Compound & Space group & Method & ΔE$_{f}$ [eV atom⁻¹] & experiment \\
\hline
tetragonal ZnBr$_{2}$ & I4$_{1}$/acd, No. 142 & r2SCAN0 & -1.16 & formation enthalpy = -327.8 kJ/mol (298 K) \\
tetragonal Rb$_{2}$Cu$_{2}$TiS$_{4}$ & P4$_{2}$/mcm, No. 132 & HSEsol & -1.22 & - \\
monoclinic Pb$_{2}$VO$_{2}$(SeO$_{3}$)$_{2}$Cl & P2$_{1}$, No. 4 & HSE06 & -1.33 & - \\
CaMg2Bi2 & P-3m1 & PBEsol & -0.57 & - \\
tetragonal Nb$_{5}$Si$_{3}$ & I4/mcm, No. 140 & BLYP & -0.48 & formation enthalpy = -452.2 kJ/mol \\
orthorhombic In$_{4}$Se$_{3}$ & Pnnm, No. 58 & PBEsol & -0.40 & - \\
L12 Pd3Sn & Pm-3m & RPBE & -0.48 & - \\
rutile MnF$_{2}$ & P4$_{2}$/mnm, No. 136 & HSEsol & -2.92 & formation enthalpy = -803 kJ/mol (298 K) \\
chiolite Na$_{5}$Al$_{3}$F$_{14}$ & - & LAK & -3.60 & formation enthalpy = -7581.4 kJ/mol (chiolite, single crystal, 298.15 K, solid-electrolyte emf) \\
tetradymite-type Sb2Te2Se & R-3m & r2SCAN & -0.19 & - \\
dolerophanite (Cu$_{2}$O(SO$_{4}$)) & - & vdW-DF2 & -1.00 & formation enthalpy = -223.8 kcal/mol, or -1.213 eV/atom (single crystal, 298 K) \\
orthorhombic Os$_{2}$Si$_{3}$ & Pbcn, No. 60 & OFR2 & -0.41 & formation enthalpy = -49.5 kcal/mol (298 K) \\
olivine Co$_{2}$SiO$_{4}$ & - & BLYP & -1.62 & formation enthalpy = -353 kcal/mol (single crystal, 298 K) \\
stannite Cu2ZnGeSe4 & I-42m & LDA & -0.33 & - \\
rhombohedral Tl$_{3}$AsSe$_{3}$ & R3m, No. 160 & OFR2 & -0.33 & - \\
monoclinic CeMoO$_{4}$Cl & Pc, No. 7 & B3LYP & -2.76 & - \\
B1 SrSe & - & HSE06+D3 & -2.38 & formation enthalpy = -395.8 kJ/mol (powder, 298.15 K, aqueous solution calorimetry) \\
tetragonal CsAuI3 perovskite & I4/mmm & HSE06, corrected for spin-orbit coupling & -0.79 & - \\
calcite-type FeBO$_{3}$ & - & PBE0 & -2.13 & - \\
defect chalcopyrite ZnGa$_{2}$S$_{4}$ & - & PBE & -0.73 & - \\
delafossite CoPdO$_{2}$ & R$\bar{3}$m, No. 166 & rVV10 & -1.03 & - \\
CdI2-type MnI$_{2}$ & - & rev-vdW-DF2 & -0.41 & formation enthalpy = -59.3 kcal/mol (298 K) \\
tetragonal Cu$_{3}$SbSe$_{4}$ & I$\bar{4}$2m, No. 121 & vdW-DF-cx & -0.13 & formation enthalpy = -178.6 kJ/mol (298 K, EMF) \\
cubic Cr$_{23}$C$_{6}$ & Fm$\bar{3}$m, No. 225 & PBEsol & -0.14 & formation enthalpy = -327 kJ/mol (298 K) \\
1T-PtS$_{2}$ & - & r2SCAN & -0.43 & formation enthalpy = -108.8 kJ/mol \\
aragonite CaCO3 & Pnma & r2SCAN+rVV10 & -2.48 & formation enthalpy = -1207.8 kJ/mol (aragonite, single crystal, 298 K) \\
tetragonal CsInCl$_{3}$ & I4/m, No. 87 & r2SCAN0 & -1.76 & - \\
half-Heusler HfPdSn & F-43m & SCAN & -0.87 & - \\
Heusler Mn2VAl & Fm-3m & LDA & -0.26 & - \\
ZrMo$_{2}$ Laves phase & - & HSE06+D3 & -0.10 & formation enthalpy = -17.4 kJ/mol (powder, high-temperature direct synthesis calorimetry) \\
monoclinic Ga$_{2}$S$_{3}$ & Cc, No. 9 & optB86b-vdW & -0.70 & formation enthalpy = -122.8 kcal/mol (298 K) \\
cubic GeTe & Fm-3m & HSE06+D3 & -0.07 & GeTe (R3m): formation enthalpy = -49.6 kJ/mol, or -0.257 eV per atom (at 298 K) \\